formula	space group	theory	result	experimental value
WNiBe	#62	PBE	ΔH_f -0.20 eV/atom	-
AgBiTe₂	#166	r²SCAN+rVV10	atomic volume 29.0 Å3/atom	AgBiTe2 (P-3m1): volume 29.89 Å³/atom (diffraction)
Cs₂AgMgF₆	#123	r2SCAN	total magnetic moment per atom 0.00 Bohr magnetons per atom	-
CsGaS2	C2	r2SCAN	atomic volume 27.9 Å3/atom	CsGaS2 (C2/c): volume 30.83 Å³/atom (diffraction)